DFT results

* Sc4Hf3TiN8 (R-3m): r2SCAN G 186 GPa, elastic modulus 445 GPa, lateral contraction ratio ν 0.20, mass density 8.11 g cm⁻³, bulk modulus −V(∂P/∂V) 244 GPa, universal anisotropy index (5G_V/GR + KV/KR − 6) 0.01
* tetragonal Mn₃Ge (I4/mmm, #139): r2SCAN G 83.6 GPa, elastic modulus 204 GPa, lateral contraction ratio ν 0.22, mass density 7.68 g cm⁻³, bulk modulus −V(∂P/∂V) 120 GPa, universal anisotropy index (5G_V/GR + KV/KR − 6) 0.73; vs measured: Mn3Ge (hexagonal, P63/mmc): bulk modulus = 66 GPa (resonant ultrasound spectroscopy)
* C₈H₂Cu₂O₆ (R-3, #148): r²SCAN+rVV10 G 7.8 GPa, elastic modulus 20.7 GPa, lateral contraction ratio ν 0.33, mass density 1.34 g cm⁻³, bulk modulus −V(∂P/∂V) 20.3 GPa, universal anisotropy index (5G_V/GR + KV/KR − 6) 5.7
* silver manganese indium selenide AgMnIn₂Se₄ (Fmm2, #42): r²SCAN+rVV10 G 11.7 GPa, elastic modulus 32.1 GPa, lateral contraction ratio ν 0.37, mass density 5.38 g cm⁻³, bulk modulus −V(∂P/∂V) 34.5 GPa, universal anisotropy index (5G_V/GR + KV/KR − 6) 2.8